* β-ThAs2: DFT-PBE crystallographic density Dx 8.72 g/cc, energy relative to competing phases 8 meV per atom, cohesive energy Ec 5.12 eV/atom, total density of states (TDOS) at EF 0.35 per eV per atom
* barium cobalt nickel arsenide BaCoNi4As3 (space group Cmcm): DFT (r2SCAN) maximum local magnetic moment 1.33 μB, saturation magnetization 0.00 T, Fermi-level spin polarization magnitude 0.0 %, min(E_non-FM) − EFM -3 meV per magnetic atom
* lithium molybdenum chloride LiMoCl4 (space group P2/c): r²SCAN+rVV10 V/N 21.0 Å³/atom
* γ-FeO2H (space group Cmcm): DFT (r2SCAN) maximum local magnetic moment 3.80 μB, saturation magnetization 0.00 T, min(E_non-FM) − EFM -182 meV per magnetic atom [lab value: FeO2H (Pnma): ordered moment = 3.64 μB (for Fe, at 65 K, by neutron diffraction, on a powder); FeO2H (goethite, Pnma): saturation magnetisation = 0.0025 T (weak parasitic ferromagnetism, approximate)]
* CeScSi-type GdTiGe: DFT-PBE maximum local magnetic moment 7.22 μB, saturation magnetization 1.57 T, Fermi-level spin polarization magnitude 8 %, min(E_non-FM) − EFM 16 meV per magnetic atom [lab value: saturation moment per atom = 2.333 μB (polycrystal, 10 K, saturation magnetisation)]
* rubidium manganese fluoride RbMnF4 (space group C2/m): DFT-PBE V/N 19.8 Å³/atom [lab value: RbMnF4 (P21/c): volume = 15.33 Å³/atom (293 K, diffraction)]
* magnesium titanium vanadium oxide MgTi2VO6 (space group R3): DFT-PBE theoretical direct band gap 0.45 eV
* rubidium cadmium antimonide RbCdSb (space group P63/mmc): HSEsol theoretical band gap Eg 0.72 eV
* Cs2KYBr6 (space group P21/c): r²SCAN+rVV10 E_f -2.12 eV/atom
* (PHClF)(PClF2) (space group P1): DFT (r2SCAN) E_f -1.46 eV/atom
* thallium strontium tantalum oxide TlSrTaO4 (space group P4/nmm): hybrid DFT (HSE06) magnetic moment 0.00 μ_B/atom
* titanium osmium silicide TiOsSi (space group P63/mmc): DFT-PBE E_f -0.54 eV/atom
* Ta2NbS6 (space group P-31m): r²SCAN+rVV10 E_f -1.19 eV/atom
* Rb3(OH)3·2H2O (space group Pm): r²SCAN+rVV10 energy relative to competing phases 12 meV per atom
* strontium indium gallium oxide SrInGaO4 (space group Pnma), compare: mixture: LDA against the same mixture E(compound) − E(competing-phase mixture) in DFT-LDA 24 meV per atom
* KAgV2O6 (space group C2/c): DFT (r2SCAN) crystallographic density Dx 3.81 g/cc, energy relative to competing phases -9 meV per atom, cohesive energy Ec 5.22 eV/atom